Calculated properties

LDA gives Y2In3GaN6 (Pmm2, no. 25) (at 4 GPa) a density of states within about 0.4 eV of the Fermi energy of 0.051 states/eV per atom. optB88-vdW predicts that Mo3VSe8 (Pmm2, no. 25) (+1.5% shear strain between [001] and [010]) has a density of states within about 0.4 eV of the Fermi energy of 0.304 states/eV per atom, an energy relative to the unstrained structure of 0.174 meV atom⁻¹ and a tangential stress of 0.129 GPa. PBEsol predicts that Nb4VSi (P4/mcc) has a density of states within about 0.4 eV of the Fermi energy of 1.127 states/eV per atom. LDA gives MoVS4 (P-3m1, no. 164) a density of states within about 0.4 eV of the Fermi energy of 0.386 states/eV per atom, a spin polarization around the Fermi energy of -3.11 % and a largest on-site spin moment of 0.168 μ_B. LDA gives MoGeO4 (Cmmm, no. 65) a density of states within about 0.4 eV of the Fermi energy of 0.435 states/eV per atom and a largest on-site spin moment of 0.372 μ_B. PBE predicts that FeGeO3 (C2/c) (+3% biaxial strain in the (001) plane, other dimensions held) has a density of states within about 0.4 eV of the Fermi energy of 0.188 states/eV per atom, a spin polarization around the Fermi energy of -96.67 %, a largest on-site spin moment of 3.344 μ_B, an energy relative to the unstrained structure of 10.24 meV atom⁻¹ and a mean in-plane stress σ∥ (positive = tensile) of 3.775 GPa. vdW-DF-cx gives manganese diselenide (MnSe2) (Pa-3, no. 205) a density of states within about 0.4 eV of the Fermi energy of 0.727 states/eV per atom, a spin polarization around the Fermi energy of -88.50 % and a largest on-site spin moment of 1.130 μ_B. When MnSe2 (pyrite, Pa-3) is measured, the ordered moment is 5 μB (for Mn). WC gives antiperovskite Mn3GaC (Pm-3m, no. 221) (spins ferromagnetic) a density of states within about 0.4 eV of the Fermi energy of 0.839 states/eV per atom, a spin polarization around the Fermi energy of -31.30 % and a largest on-site spin moment of 1.339 μ_B. Experimentally, Mn3GaC (Pm-3m) has an ordered moment of 1.54 μB (powder, for Mn, 150 K, neutron diffraction).